Computed values

With WC, we obtain for BaPbN2C2S2Cl2 (Pm) (uniaxially strained by -0.8% along [010]) a mean atomic volume of 21.3 Å3/atom. With revPBE+D3(BJ), we obtain for TlBiI4 (Cmmm) a mean atomic volume of 47.0 Å3/atom. With PET-OMat-S (machine-learned potential), we obtain for LaPd2P2 (I4/mmm) (+3.6% (001) biaxial strain) a mean atomic volume of 18.4 Å3/atom. Calculations on TaNbSi4 (P2) with GGA-PBEsol yield a mean atomic volume of 14.4 Å3/atom. With GGA-PBEsol, we obtain for Ga2NP (P-4m2) a mean atomic volume of 15.4 Å3/atom. With GGA-PBEsol, we obtain for ZrTaGe2 (Pmm2) (uniaxially strained by -1.6% along [010]) a mean atomic volume of 17.6 Å3/atom. With PBE+D3+SOC, we obtain for 4H-cadmium(II) iodide (P63mc) a mean atomic volume of 36.3 Å3/atom. Experiment gives CdI2 (P3m1) a volume of 35.48 Å³/atom (diffraction). With GGA-PBE, we obtain for TaNb3 (Fm-3m) a mean atomic volume of 18.1 Å3/atom. Calculations on Y2Co2O3S3 (P-4m2) with CHGNet 0.3.0 (machine-learned potential) yield a mean atomic volume of 16.3 Å3/atom. With optB88-vdW, we obtain for MgPtAgGa (F-43m) (pressurized to 2 GPa) a mean atomic volume of 16.6 Å3/atom. With GGA-PBE, we obtain for β-manganese(IV) oxide a mean atomic volume of 9.4 Å3/atom. When MnO2 (P42/mnm) is measured, the volume is 9.24 Å³/atom (diffraction). Calculations on Fe2PtNi5 (Pmm2) (uniaxially strained by +1% along [001]) with GGA-PBEsol yield a mean atomic volume of 11.3 Å3/atom. Calculations on RuZrTiN3 (P3m1) with GGA-PBEsol yield a mean atomic volume of 10.1 Å3/atom. With MACE-MPA-0 (machine-learned potential), we obtain for PtPd2NiSi4 (Pm) a mean atomic volume of 14.2 Å3/atom. With MACE-MPA-0 (machine-learned potential), we obtain for PbCaFeNbO6 (F-43m) a mean atomic volume of 12.9 Å3/atom. Calculations on AuCuSn2 (P-3m1) (uniaxially strained by +0.75% along [1-100]) with revPBE+D3(BJ) yield a mean atomic volume of 20.1 Å3/atom. With GGA-PBE, we obtain for MnAu (Pm-3m) (uniaxially strained by +0.5% along [001]) a mean atomic volume of 16.4 Å3/atom. Calculations on NbMoS2Se2 (P3m1) with GFN1-xTB (tight binding) yield a mean atomic volume of 17.6 Å3/atom. With DFT-LDA, we obtain for In4SbAs2P (P-42m) a mean atomic volume of 28.4 Å3/atom. With PET-OMat-S (machine-learned potential), we obtain for AgInSn2 (P-6m2) (uniaxially strained by -3% along [11-20]) a mean atomic volume of 27.1 Å3/atom. Calculations on Cu5Sn (P-6m2) with GGA-PBEsol yield a mean atomic volume of 13.9 Å3/atom. Calculations on GeSi4C (P3m1) (-1% (0001) biaxial strain) with GFN1-xTB (tight binding) yield a mean atomic volume of 18.3 Å3/atom. Calculations on Ta2W2Ge3Si5 (Pm) (uniaxially strained by +2.4% along [001]) with PET-OMAD-S (machine-learned potential) yield a mean atomic volume of 14.7 Å3/atom. Calculations on AgPO2H2 (C2/m) with PBE+D4 yield a mean atomic volume of 13.3 Å3/atom.